When Na3PaTe4 (I-43m) is calculated with r2SCAN+rVV10, the wavenumber of the softest optical phonon is 38 cm-1, the highest Γ-point phonon frequency including LO–TO splitting is 177 cm-1 and the frequency ω for in-phase motion of sodium and its periodic copies is 121 cm-1. We ran r2SCAN meta-GGA on GaNi2Si3 (P-4m2) and found that its cell volume per atom is 13.3 Å^3/atom. When BeHfSi (P63/mmc) (element: Hf) is calculated with PBEsol, harmonic, the single-axis r.m.s. vibration amplitude of hafnium at 298 K calculated with the PBEsol functional is 0.055 Å. When Ca3Cd2 (P4/mbm) (wavelength: 633, thickness: 10) is calculated with DFT (PBE), the minimum plasma energy over polarizations is 3.86 eV, the 633 nm reflectivity is 81 %, the −ε′/ε″ (633 nm) is 2.28, the L* value is 91, the a* (CIE 1976 L*a*b*) is -3 and the colour coordinate b* is 9. We ran r2SCAN meta-GGA on CaNNbO2 (Pmc21) and found that its calculated bandgap energy is 2.07 eV. When CaNNbO2 (perovskite, Pnma) is measured, the band gap is 2.0 eV. When F6MgSi (R-3) is calculated with r2SCAN meta-GGA, the electron large-polaron effective mass is 1.076 m_0, the electron Fröhlich coupling constant α is 3.05, the large-polaron binding energy Ep (electrons) is 245.6 meV, the dimensionless Fröhlich parameter α (holes) is 12.50, the average LO phonon energy is 77 meV and the high-frequency dielectric constant ε∞ used in the polaron model is 1.89. We ran r2SCAN meta-GGA on KNbO6W (Cc) and found that its net spin moment is 0.00 μB/atom. When Ca3OSi (P63/mmc) is calculated with HSE06 hybrid DFT, the calculated bandgap energy is 1.22 eV. In the lab, Ca3OSi (Pnma) shows a band gap of 0.87 eV (powder, diffuse reflectance). We ran HSE06 hybrid DFT on Na3O4Sb (P2/c) and found that its calculated bandgap energy is 4.15 eV. When CsLiO4W (P63) is calculated with HSE06 hybrid DFT, the calculated bandgap energy is 6.22 eV. When defect chalcopyrite HgAl2Se4 (I-4) is calculated with r2SCAN with spin-orbit coupling, the Eg (r2SCAN+SOC) is 1.84 eV. We ran linear response in r2SCAN on Al2NbZn (I4/mmm) and found that its electron-phonon interaction constant λ is 0.16.